{"compound": "Mg2Si (dimagnesium silicide)", "space_group": "Fm-3m", "lab value": "band gap = 0.78 eV (antifluorite)", "method": "mBJ", "calculated largest spacing between adjacent energy levels near the Fermi level [eV]": 0.586, "calculated energy gap between occupied and unoccupied states [eV]": 0.586}
{"compound": "InAlAsSb", "space_group": "Pmm2", "method": "WC", "calculated energy gap between occupied and unoccupied states [eV]": 0.024}
{"compound": "TaRuCoAl", "space_group": "P4mm", "method": "DFT (PBE)", "lattice parameter a [Å]": 3.107, "c [Å]": 5.843, "crystallographic density Dx [g cm⁻³]": 10.83, "mean NN distance [Å]": 2.619, "shortest interatomic distance d_min [Å]": 2.608}
{"compound": "SnGe2Si3N8", "space_group": "Pm", "system": "Sb_Ge center (site 1 of 2), 1-in-4 replacement", "method": "DFT (PBEsol)", "remark": "doubtful", "total magnetic moment per cell [μ_B]": 0.333, "largest single-site spin moment (m_max) [μ_B]": 0.060}
{"compound": "Ba5Sn3", "space_group": "Fmmm", "system": "As substituting for Sn (8-fold site), 1 in 12", "method": "DFT (PBEsol)", "D(E) averaged from about 0.4 eV below to about 0.4 eV above EF [states/eV per atom]": 0.624}
{"compound": "TaWMoS6", "space_group": "Cm", "method": "rVV10", "mean atomic volume [A^3/atom]": 18.9}
{"compound": "MnP-type nickel monosilicide", "space_group": "Pnma", "system": "(001) surface, d_slab = 5.6 Å", "method": "DFT (PBE)", "D(E) averaged from about 0.2 eV below to about 0.2 eV above EF [states/eV per atom]": 0.614}
{"compound": "theta-aluminum(III) oxide", "lab value": "band gap = 7.4 eV (θ)", "method": "HSE06@PBE", "calculated Eg [eV]": 6.29}
{"compound": "La2LuScO6", "space_group": "Pm", "system": "v_O^0 center (site 1 of 6), periodic cell with 30 atoms", "method": "DFT (PBE)", "calculated largest spacing between adjacent energy levels near the Fermi level [eV]": 2.569, "calculated energy gap between occupied and unoccupied states [eV]": 0.884}
{"compound": "SnSi2Ge3", "space_group": "Imm2", "system": "(010) surface, 6.1 Å thick hydrogen-passivated film", "method": "DFT (PBEsol)", "E_vac − E_CBM [eV]": 3.36}
{"compound": "Ba2FeNiF8", "space_group": "Cm", "method": "DFT (PBEsol)", "magnetic moment per atom [Bohr magnetons per atom]": 0.50}
{"compound": "CdZnCl4", "space_group": "C2/m", "system": "nanosheet, 2 layers thick", "method": "HSE06@PBE", "E_vac − E_CBM [eV]": 3.57}
{"compound": "CuPt-ordered Ga2PAs", "system": "(11-20) surface, d_slab = 5.9 Å", "lab value": "bulk Ga2PAs (alloy, F-43m): band gap = 2.0 eV (300 K)", "method": "r2SCAN meta-GGA", "calculated Eg [eV]": 0.59}
{"compound": "Ta3TiC4", "space_group": "Pm-3m", "system": "W_Ti center, 25% W substitution", "method": "DFT (PBE)", "lattice parameter a [Å]": 4.449, "⟨dNN⟩ (dopant site, 6-fold coordination) [Å]": 2.239, "ΔV_atom/V_atom [%]": 0.143}
{"compound": "MoGe2 (molybdenum digermanide)", "space_group": "Pnma", "system": "W_Mo center, 12.5% W substitution", "method": "DFT (PBEsol)", "D(E) averaged from about 0.4 eV below to about 0.4 eV above EF [states/eV per atom]": 0.146}
{"compound": "VSn4S10", "space_group": "C2/m", "method": "PET-OMat-S+D3(BJ) (machine-learned potential)", "bulk modulus K [GPa]": 36}
{"compound": "InGaSe2", "space_group": "R3m", "system": "nanosheet, 1-layer-thick film", "method": "r2SCAN+D4", "remark": "doubtful: it includes the strain energy of another functional's geometry", "enthalpy of formation [eV per atom]": -0.60}
{"compound": "PtNiGe2", "space_group": "P21/m", "system": "(010) surface, 5.4 Å film", "method": "DFT (PBE)", "workfunction [eV]": 4.62}
{"compound": "GaSn", "space_group": "P63/mmc", "system": "(10-10) surface, 15.3 Å film", "method": "DFT-LDA", "workfunction [eV]": 4.38}
{"compound": "SrAu2", "space_group": "P6/mmm", "system": "(11-20) surface, 7.2 Å film", "method": "r2SCAN+rVV10", "D(E) averaged from about 0.2 eV below to about 0.2 eV above EF [states/eV per atom]": 0.283}
{"compound": "WGeSi", "space_group": "P4/nmm", "method": "DFT (PBEsol)", "remark": "without LO-TO splitting", "ω_max(Γ) [cm-1]": 406}
{"compound": "ZrSi5N8", "space_group": "I-4", "system": "Bi substituting for Si (site 1 of 2), 1 in 10", "method": "PET-OMat-S (machine-learned potential)", "substitution energy E_sub [eV]": 5.29}
{"compound": "beta-zirconium chloronitride", "lab value": "volume = 17.29 Å³/atom (diffraction)", "method": "DFT-LDA", "mean atomic volume [A^3/atom]": 16.4}
{"compound": "ZnAl", "space_group": "R-3m", "system": "In substituting for Al, 1 in 16", "method": "DFT (PBE)", "substitution energy E_sub [eV]": 0.58}